With DFT (PBEsol), we obtain for ZrTiGe2O8 in #82 (-1.2% (001) biaxial strain) a volume of 10 Å³/atom.
Calculations on In3IrO in #167 with DFT (r2SCAN) yield a volume of 18 Å³/atom.
With SevenNet-l3i5 (machine-learned potential), we obtain for Fe3Ni in P2/m (+2% uniaxial strain along [100]) a volume of 12 Å³/atom.
Calculations on Hf3Zr3FeSb2 in #189 with PET-OMat-S (machine-learned potential) yield a volume of 21 Å³/atom.
With AM05, we obtain for PdAgF4 in #12 a volume of 15 Å³/atom.
With DFT (r2SCAN), we obtain for Hf3Al in #223 a volume of 20 Å³/atom.
Calculations on Mo4Co3Pt3 in #156 with DFT (PBEsol) yield a volume of 14 Å³/atom.
Calculations on Co6Rh in #12 with DFT (r2SCAN) yield a volume of 11 Å³/atom.
With DFT (r2SCAN), we obtain for Mn3ZnC2 in #194 (opposite spins on successive (11-20) layers) a volume of 11 Å³/atom.
Calculations on InGa5B2P8 in #160 with DFT (PBEsol) yield a volume of 19 Å³/atom.
Calculations on Mg3ZnSe3Te in #25 with MACE-MPA-0 (machine-learned potential) yield a volume of 28 Å³/atom.
Calculations on Ir2BC3 in #42 with HSE12s yield a volume of 9 Å³/atom.
Calculations on zinc-blende ZnS with DFT (r2SCAN) yield a volume of 20 Å³/atom. As measured, it has a volume of 19.78 Å³/atom (diffraction).
With DFT (PBEsol), we obtain for Si4CGe3 in P3m1 a volume of 18 Å³/atom.
Calculations on HfTi3O8 in C2/m with GFN1-xTB (tight binding) yield a volume of 10 Å³/atom.
Calculations on Nb3Si5C8 in P3m1 with SevenNet-0 (machine-learned potential) yield a volume of 12 Å³/atom.
With optB86b-vdW, we obtain for B19 MoIr a volume of 15 Å³/atom. Experiment gives it a volume of 14.64 Å³/atom (diffraction).
Calculations on H3CdSCl3 in #6 with PET-MAD-S 1.6+D3(BJ) (machine-learned potential) yield a volume of 18 Å³/atom.
With HISS, we obtain for Nb2Mo5 in C2/m a volume of 16 Å³/atom.
With r²SCAN+D3(BJ), we obtain for CBr4 in #15 (at a pressure of 8 GPa) a volume of 21 Å³/atom.
Calculations on Ag2AuCu5 in Amm2 with EAM (force field) yield a volume of 14 Å³/atom.
With r²SCAN+SOC, we obtain for Ta2NiPt in #25 (at a pressure of 2 GPa) a volume of 15 Å³/atom.
With DFT (PBEsol), we obtain for B2 MnPd (-2.4% (001) biaxial strain) (remark: not the ground state) a volume of 15 Å³/atom. In the lab, unstrained MnPd (Pm-3m) shows a volume of 15.63 Å³/atom (diffraction).
With PET-OMat-S (machine-learned potential), we obtain for DyCuPb in #131 a volume of 25 Å³/atom.
Calculations on Ba4Mg4AlGa3 in #107 (uniaxial strain ∥ [110]: +1.5%) with DFT (PBEsol) yield a volume of 30 Å³/atom.
With PET-OMat-S (machine-learned potential), we obtain for Ba2IrCuO6 in Fm-3m a volume of 14 Å³/atom.
Calculations on orthorhombic SiS2 (-4.5% (010) biaxial strain) with rev-vdW-DF2 yield a volume of 23 Å³/atom. In experiments on unstrained SiS2 (Ibam), the volume is 24.65 Å³/atom (diffraction).
With MACE-MPA-0 (machine-learned potential), we obtain for RuCoNi2Si8 in #166 (uniaxial strain ∥ [1-100]: -1%) a volume of 14 Å³/atom.
Calculations on LaCo2B2 in #139 with DFT (PBEsol) yield a volume of 13 Å³/atom.
With DFT (r2SCAN), we obtain for NaAgTa2N4 in #5 (C2-type ordering) a volume of 15 Å³/atom.
With PET-OMAD-S (machine-learned potential), we obtain for MoPd in #51 (+1.5% (100) biaxial strain) a volume of 15 Å³/atom.
Calculations on Sr2Cr3As2O2 in #139 (treated as non-magnetic) with DFT (PBEsol) yield a volume of 15 Å³/atom.